Calculations on the Cu5In(100) surface [Cmmm] (5.7 Å film) with DFT-HSE06 yield a density of states within about 0.2 eV of the Fermi level of 0.253 states/eV per atom.
With DFT-r2SCAN, we obtain for K2BaBiH [P2/m] a lattice constant a of 5.294 Å, a lattice constant b of 5.299 Å and a lattice constant c of 5.781 Å.
Calculations on rhombohedral lanthanum cobalt manganite with DFT-PBEsol yield an elastic constant C13 of 127.8 GPa, an elastic constant C33 of 290.0 GPa, an elastic constant C44 of 62.64 GPa, a largest spin moment on one atom of 2.619 μB, a Poisson's ratio (Hill average) of 0.385 and a longitudinal speed of sound in a polycrystal of 5.779 km/s.
With DFT-PBEsol, we obtain for Ca2Ni2Zn [Immm] a density of states within about 0.2 eV of the Fermi level of 0.520 states/eV per atom, a shear modulus (Hill average) of 31.39 GPa, a Young's modulus (Hill average) of 81.58 GPa, a Poisson's ratio (Hill average) of 0.299, a longitudinal speed of sound in a polycrystal of 4.809 km/s and a transverse speed of sound in a polycrystal of 2.574 km/s.
Calculations on a Mo(Nb) center in Nb8Fe2PdSb4 [C2] (1 in 16) with r2SCAN+SOC yield a density of states within about 0.4 eV of the Fermi level of 0.720 states/eV per atom.
With MACE-MPA-0 (machine-learned potential), we obtain for ScCuSnS3 [Cmc21] a lowest optical phonon at the zone centre (negative if imaginary) of 28.08 cm⁻¹.
With DFT-HSE06, we obtain for MoCoGe4 [Pmc2_1] a computed band gap of 0.00 eV.
With mTASK, we obtain for a (110) surface slab of La8Zn (about 8 Å thick ({100} on the underlying cubic axes)) a density of states within about 0.2 eV of the Fermi level of 0.939 states/eV per atom.
Calculations on the (010) surface of LaSeO3F [P21/m] (11.1 Å film) with DFT-HSE06 (remark: doubtful: the cells may differ in a second way, such as a distortion that only some of them made, so their differences needn't come from the stated change) yield an electron affinity of 1.74 eV.
With SevenNet-0 (machine-learned potential), we obtain for a Ge(O) center in cupric oxide [P4_2/mmc] (1 in 16) a substitution energy of 2.43 eV.
Calculations on silver indium telluride [P3m1] with MACE-MPA-0 (machine-learned potential) yield a formation energy of -0.27 eV/atom. In the lab, AgInTe2 (I-42d) shows a formation enthalpy of -115 kJ/mol, or -0.298 eV per atom (at 298 K, by electromotive force measurements).
Calculations on the CuGe2As3(010) surface [Imm2] (17.7 Å film) with DFT-HSE06 yield a computed band gap of 0.00 eV.